{"formula": "MnTe (manganese telluride)", "sg": "P63/mmc", "xc": "WC", "D(E) averaged from about 0.2 eV below to about 0.2 eV above EF [states/eV per atom]": 1.138, "mean carrier speed at the Fermi energy [10⁵ m/s]": 2.409, "spin polarisation of the electronic states near the Fermi level [%]": -38.22, "largest atomic spin magnetic moment [Bohr magnetons]": 1.903, "measured": "MnTe (NiAs type, P63/mmc): ordered moment = 5 μB (for Mn)"}
{"formula": "InGe", "sg": "F-43m", "case": "at 4 GPa", "xc": "DFT (r2SCAN)", "D(E) averaged from about 0.2 eV below to about 0.2 eV above EF [states/eV per atom]": 0.609, "mean carrier speed at the Fermi energy [10⁵ m/s]": 7.641, "elastic tensor component C11 [GPa]": 57.59, "elastic tensor component C12 [GPa]": 67.58, "elastic tensor component C44 [GPa]": -5.90}
{"formula": "intermetallic LuScAuGa", "sg": "F-43m", "xc": "DFT (r2SCAN)", "D(E) averaged from about 0.2 eV below to about 0.2 eV above EF [states/eV per atom]": 0.488, "mean carrier speed at the Fermi energy [10⁵ m/s]": 4.962}
{"formula": "CaCu5-type LaCo5", "case": "+2% biaxial strain in (0001), no Poisson relaxation", "xc": "vdW-DF2", "D(E) averaged from about 0.2 eV below to about 0.2 eV above EF [states/eV per atom]": 1.712, "spin polarisation of the electronic states near the Fermi level [%]": -81.58, "largest atomic spin magnetic moment [Bohr magnetons]": 1.478, "measured": "unstrained LaCo5 (P6/mmm): ordered moment = 1.6 μB (for Co, 293 K, time-of-flight neutron powder diffraction)"}
{"formula": "PbBe2Ge2 (lead beryllium germanide)", "sg": "P4/nmm", "case": "uniaxially strained by +4.5% along [100]", "xc": "PW91", "remark": "doubtful: the k-mesh, or the interpolation on it, may be too coarse", "D(E) averaged from about 0.2 eV below to about 0.2 eV above EF [states/eV per atom]": 0.217}
{"formula": "osbornite (TiN)", "case": "[001]–[110] shear strain: +4.5%", "xc": "rev-vdW-DF2", "D(E) averaged from about 0.2 eV below to about 0.2 eV above EF [states/eV per atom]": 0.419, "mean carrier speed at the Fermi energy [10⁵ m/s]": 7.011, "E_strain [meV per atom]": 9.952, "stress in shear [GPa]": 7.498}
{"formula": "high-temperature hexagonal CsCuCl3", "case": "at 1 GPa", "xc": "DFT (PBE)", "D(E) averaged from about 0.2 eV below to about 0.2 eV above EF [states/eV per atom]": 0.765, "spin polarisation of the electronic states near the Fermi level [%]": -97.04, "largest atomic spin magnetic moment [Bohr magnetons]": 0.528, "measured": "CsCuCl3 (hexagonal, P6122) at ambient pressure: ordered moment = 0.58 μB (for Cu, 4.2 K)"}
{"formula": "intermetallic MoHg6", "sg": "Fm-3m", "xc": "TPSS", "remark": "doubtful", "D(E) averaged from about 0.2 eV below to about 0.2 eV above EF [states/eV per atom]": 0.371}
{"formula": "TaCr3VN5", "sg": "Cm", "xc": "DFT (PBEsol)", "D(E) averaged from about 0.2 eV below to about 0.2 eV above EF [states/eV per atom]": 0.692}
{"formula": "Ta3Hf3C2N", "sg": "P3", "xc": "DFT-LDA", "D(E) averaged from about 0.2 eV below to about 0.2 eV above EF [states/eV per atom]": 0.640}
{"formula": "PdNiSi2 (palladium nickel silicide)", "sg": "Pmn21", "xc": "DFT (PBE)", "D(E) averaged from about 0.2 eV below to about 0.2 eV above EF [states/eV per atom]": 0.267}
{"formula": "HfTaGe2Si2", "sg": "C2", "case": "on the lattice of TiTaGe2Si2", "xc": "DFT (PBEsol)", "D(E) averaged from about 0.2 eV below to about 0.2 eV above EF [states/eV per atom]": 0.230}
{"formula": "intermetallic PtFe", "sg": "Pm-3m", "case": "lattice fixed to that of CoFe", "xc": "DFT (r2SCAN)", "D(E) averaged from about 0.2 eV below to about 0.2 eV above EF [states/eV per atom]": 0.868, "mean carrier speed at the Fermi energy [10⁵ m/s]": 4.502, "spin polarisation of the electronic states near the Fermi level [%]": -79.82, "largest atomic spin magnetic moment [Bohr magnetons]": 2.915, "measured": "unstrained PtFe (CuAuI type, P4/mmm): ordered moment = 2.8 μB (for Fe, 300 K, atomically ordered)"}
{"formula": "CdGeN2", "sg": "P3m1", "xc": "DFT (PBEsol)", "D(E) averaged from about 0.2 eV below to about 0.2 eV above EF [states/eV per atom]": 0.117}
{"formula": "SiGe", "sg": "R-3m", "case": "lattice fixed to that of SiSn", "xc": "LAK", "D(E) averaged from about 0.2 eV below to about 0.2 eV above EF [states/eV per atom]": 0.007}
{"formula": "NbWSe4 (niobium tungsten selenide)", "sg": "P-6m2", "case": "under biaxial strain of +3.6% in the (0001) plane", "xc": "DFT-LDA", "D(E) averaged from about 0.2 eV below to about 0.2 eV above EF [states/eV per atom]": 0.493}
{"formula": "Ti2Ag", "sg": "I4/mmm", "xc": "optB88-vdW", "D(E) averaged from about 0.2 eV below to about 0.2 eV above EF [states/eV per atom]": 0.812, "mean carrier speed at the Fermi energy [10⁵ m/s]": 3.050}
{"formula": "Sn2VSe6 (tin vanadium selenide)", "case": "atomically thin sheet, biaxial in-plane strain ε = +1.5%", "xc": "DFT (r2SCAN)", "D(E) averaged from about 0.2 eV below to about 0.2 eV above EF [states/eV per atom]": 0.383, "spin polarisation of the electronic states near the Fermi level [%]": 71.64, "largest atomic spin magnetic moment [Bohr magnetons]": 1.345}
{"formula": "Pd4Sn2Si3 (palladium tin silicide)", "sg": "Amm2", "xc": "r2SCAN+rVV10", "D(E) averaged from about 0.2 eV below to about 0.2 eV above EF [states/eV per atom]": 0.388}
{"formula": "intermetallic Al3FeCo2Ni2", "sg": "I4mm", "case": "uniaxially strained by +0.8% along [100]", "xc": "DFT (PBEsol)", "D(E) averaged from about 0.2 eV below to about 0.2 eV above EF [states/eV per atom]": 0.563, "spin polarisation of the electronic states near the Fermi level [%]": -21.55, "largest atomic spin magnetic moment [Bohr magnetons]": 2.764, "E_strain [meV per atom]": 0.478, "applied uniaxial stress (σ > 0 for tension) [GPa]": 2.058}
{"formula": "SnTaS2Se2", "sg": "P3m1", "xc": "PBE+D3(BJ)", "D(E) averaged from about 0.2 eV below to about 0.2 eV above EF [states/eV per atom]": 0.466}
{"formula": "Ga2B2N3As", "sg": "Pmm2", "xc": "DFT (PBE)", "D(E) averaged from about 0.2 eV below to about 0.2 eV above EF [states/eV per atom]": 0.152}
{"formula": "intermetallic TaNb", "sg": "Pm-3m", "case": "lattice fixed to that of TaW", "xc": "DFT (PBEsol)", "D(E) averaged from about 0.2 eV below to about 0.2 eV above EF [states/eV per atom]": 1.307, "mean carrier speed at the Fermi energy [10⁵ m/s]": 6.100, "Hill shear modulus [GPa]": 61.33, "modulus of elasticity (Hill average) [GPa]": 169.8, "elastic tensor component C11 [GPa]": 341.1, "elastic tensor component C12 [GPa]": 197.1}
{"formula": "ZnTe", "sg": "P63/mmc", "xc": "DFT (r2SCAN)", "D(E) averaged from about 0.2 eV below to about 0.2 eV above EF [states/eV per atom]": 0.230, "mean carrier speed at the Fermi energy [10⁵ m/s]": 5.519}
{"formula": "Ta3NbC4 (tantalum niobium carbide)", "sg": "Cmmm", "case": "uniaxially strained by +1.5% along [001]", "xc": "DFT (PBEsol)", "D(E) averaged from about 0.2 eV below to about 0.2 eV above EF [states/eV per atom]": 0.325}
{"formula": "WPCl", "sg": "P-6m2", "xc": "PW91", "D(E) averaged from about 0.2 eV below to about 0.2 eV above EF [states/eV per atom]": 0.640}
{"formula": "ScNbSb2Cl2", "sg": "P-6m2", "case": "lattice fixed to that of ScNbAs2Cl2", "xc": "DFT-LDA", "D(E) averaged from about 0.2 eV below to about 0.2 eV above EF [states/eV per atom]": 0.656}
{"formula": "PbZnTe2 (lead zinc telluride)", "sg": "R-3m", "xc": "WC", "D(E) averaged from about 0.2 eV below to about 0.2 eV above EF [states/eV per atom]": 0.190, "mean carrier speed at the Fermi energy [10⁵ m/s]": 5.583}
{"formula": "FePdB2", "sg": "I-4m2", "xc": "DFT (PBEsol)", "D(E) averaged from about 0.2 eV below to about 0.2 eV above EF [states/eV per atom]": 0.627, "spin polarisation of the electronic states near the Fermi level [%]": -70.05, "largest atomic spin magnetic moment [Bohr magnetons]": 0.840}
{"formula": "Hf2WS3Te3", "sg": "Cm", "xc": "rev-vdW-DF2", "D(E) averaged from about 0.2 eV below to about 0.2 eV above EF [states/eV per atom]": 0.552}
{"formula": "TaNb3C4 (tantalum niobium carbide)", "sg": "Cmmm", "case": "under biaxial strain of +2% in the (001) plane", "xc": "DFT (PBE)", "D(E) averaged from about 0.2 eV below to about 0.2 eV above EF [states/eV per atom]": 0.367, "E_strain [meV per atom]": 17.16, "⟨σ∥⟩ (tension positive) [GPa]": 11.85}
{"formula": "Tl2MnCoBr6 (thallium manganese cobalt bromide)", "sg": "P-3m1", "case": "under biaxial strain of +2.25% in the (0001) plane", "xc": "DFT (PBEsol)", "D(E) averaged from about 0.2 eV below to about 0.2 eV above EF [states/eV per atom]": 0.728, "spin polarisation of the electronic states near the Fermi level [%]": -70.90, "largest atomic spin magnetic moment [Bohr magnetons]": 4.332}